Computed values

DFT (PBEsol) predicts that a Pd atom occupying a Zr lattice site (4-fold site) in GeO8Zr3 [I-42m] (substitution level 1/12) (remark: doubtful) has a computed width of the largest electronic gap close to EF of 1.670 eV. DD-r²SCANH gives a Na atom occupying a K lattice site in CsK2O8P2Sc [P-3m1] (substitution level 1/4) a computed width of the largest electronic gap close to EF of 8.436 eV and a computed highest occupied to lowest unoccupied eigenvalue gap of 8.436 eV. HSE06 hybrid DFT predicts that Cd2SSe [Pmm2] has a computed width of the largest electronic gap close to EF of 1.636 eV and a computed highest occupied to lowest unoccupied eigenvalue gap of 1.636 eV. B3LYP gives a neutral Se vacancy (site 2 of 3) in Mo4Se3Te5 [Pm] (cell size N_atoms = 24) a computed width of the largest electronic gap close to EF of 0.926 eV and a computed highest occupied to lowest unoccupied eigenvalue gap of 0.926 eV. Experiment gives undoped AgInS2 (chalcopyrite, I-42d) a band gap of 1.9 eV (direct, at unspecified low temperature, electroreflectance). TASK predicts that a Na atom occupying an Ag lattice site in chalcopyrite silver indium disulfide (25% Na doping) has a computed width of the largest electronic gap close to EF of 1.940 eV and a computed highest occupied to lowest unoccupied eigenvalue gap of 1.940 eV. HSE06 hybrid DFT gives a 2D slab of Pt3S4SeTe a computed width of the largest electronic gap close to EF of 2.199 eV and a computed highest occupied to lowest unoccupied eigenvalue gap of 2.199 eV. DD-RSH-CAM predicts that the neutral Br self-interstitial in vacancy-ordered double perovskite rubidium hexabromotitanate(IV) (cell size N_atoms = 36) (remark: doubtful) has a computed width of the largest electronic gap close to EF of 2.026 eV, a computed highest occupied to lowest unoccupied eigenvalue gap of 2.026 eV, a net magnetic moment of the simulation cell (spin only) of 1 Bohr magnetons and a largest local magnetic moment (spin contribution) of 0.420 Bohr magnetons. HSE06 hybrid DFT predicts that a neutral H vacancy (site 1 of 5) in KMgH9C2O10 [P-1] (46-atom cell) has a computed width of the largest electronic gap close to EF of 4.759 eV, a computed highest occupied to lowest unoccupied eigenvalue gap of 1.729 eV, a net magnetic moment of the simulation cell (spin only) of 1 Bohr magnetons and a largest local magnetic moment (spin contribution) of 0.303 Bohr magnetons. DFT (PBEsol) predicts that a Hf atom occupying an Al lattice site in orthorhombic perovskite scandium orthoaluminate (substitution level 1/8) has a computed width of the largest electronic gap close to EF of 4.088 eV and a computed highest occupied to lowest unoccupied eigenvalue gap of 0.126 eV. In the lab, CsH (Fm-3m) shows a band gap of 4.4 eV (at zero pressure). r²SCANh gives a neutral Cs vacancy in CsH [P-6m2] (36-atom cell) a computed width of the largest electronic gap close to EF of 3.375 eV and a largest local magnetic moment (spin contribution) of 0.029 Bohr magnetons. As measured, CeCl6Cs2Na (Fm-3m) has an optical gap of 3.52 eV (nanostructure, UV-vis absorption). DFT (PBEsol) predicts that CeCl6Cs2Na [Fm-3m] has a computed width of the largest electronic gap close to EF of 3.533 eV and a computed highest occupied to lowest unoccupied eigenvalue gap of 0.311 eV. PBEsol+U predicts that AlAsIn4P4 [I-4m2] has a computed width of the largest electronic gap close to EF of 0.631 eV and a computed highest occupied to lowest unoccupied eigenvalue gap of 0.631 eV. r2SCAN meta-GGA predicts that a neutral P vacancy (next to 4 Ga) in AlAs3Ga4P2 [P1] (cell size N_atoms = 30) has a computed width of the largest electronic gap close to EF of 0.318 eV and a computed highest occupied to lowest unoccupied eigenvalue gap of 0.000 eV. TM predicts that a Te atom occupying an As lattice site (site 5 of 5) in Al3As5In5P3 [Pm] (substitution level 1/10) has a computed width of the largest electronic gap close to EF of 0.913 eV and a computed highest occupied to lowest unoccupied eigenvalue gap of 0.000 eV. HSE06 hybrid DFT gives the neutral Pd self-interstitial in NaPPdS4 [Fmmm] (cell size N_atoms = 28) a computed width of the largest electronic gap close to EF of 1.731 eV. HSE06 hybrid DFT predicts that neutral antisite Sb on the As sublattice (site 2 of 2) in Al4As2InSb3 [Cm] (cell size N_atoms = 30) has a computed width of the largest electronic gap close to EF of 1.540 eV and a computed highest occupied to lowest unoccupied eigenvalue gap of 1.540 eV. TPSSh predicts that BiCaIO2 [Cmcm] has a computed width of the largest electronic gap close to EF of 3.575 eV and a computed highest occupied to lowest unoccupied eigenvalue gap of 3.575 eV. HSE06 hybrid DFT gives neutral antisite Cd on the Zn sublattice in Cd5Se2Te4Zn [P3m1] (cell size N_atoms = 48) a computed width of the largest electronic gap close to EF of 1.151 eV and a computed highest occupied to lowest unoccupied eigenvalue gap of 1.151 eV. WC gives ilmenite NiTiO3 [R-3] (remark: not the ground state) a computed width of the largest electronic gap close to EF of 0.860 eV and a computed highest occupied to lowest unoccupied eigenvalue gap of 0.860 eV. HSE12 gives a neutral Al-on-P antisite (next to 4 In) in In6AlP2As5 [Cm] (42-atom cell) (remark: doubtful: the moment doesn't fit the electron count, so bands are partly filled on this k-mesh) a computed width of the largest electronic gap close to EF of 0.232 eV, a computed highest occupied to lowest unoccupied eigenvalue gap of 0.000 eV, a net magnetic moment of the simulation cell (spin only) of 1 Bohr magnetons and a largest local magnetic moment (spin contribution) of 0.132 Bohr magnetons. HSE06 hybrid DFT predicts that a Ti atom occupying a Ga lattice site (site 3 of 6) in AlAs4Ga6P3 [Cm] (substitution level 1/18) (remark: doubtful) has a computed width of the largest electronic gap close to EF of 1.478 eV and a computed highest occupied to lowest unoccupied eigenvalue gap of 1.478 eV. HSE06 hybrid DFT gives Ge2LuO7Y [C2] a computed width of the largest electronic gap close to EF of 5.810 eV and a computed highest occupied to lowest unoccupied eigenvalue gap of 5.810 eV. HSE06+D3(BJ) gives a Ti atom occupying a vanadium lattice site in HTe2V [R3m] (substitution level 1/13) a computed width of the largest electronic gap close to EF of 1.199 eV and a computed highest occupied to lowest unoccupied eigenvalue gap of 0.000 eV. Experiment gives undoped MnS4Sb2 (phase not stated) a band gap of 1.0 eV (600 to 750 K, thermal gap, electrical conductivity). HSE06 hybrid DFT gives a Br atom occupying a S lattice site (site 2 of 4) in MnS4Sb2 [P-1] (substitution level 1/16) (remark: not the ground state; doubtful: the moment doesn't fit the electron count, so bands are partly filled on this k-mesh) a computed width of the largest electronic gap close to EF of 1.384 eV, a computed highest occupied to lowest unoccupied eigenvalue gap of 0.000 eV, a net magnetic moment of the simulation cell (spin only) of 20 Bohr magnetons and a largest local magnetic moment (spin contribution) of 4.494 Bohr magnetons.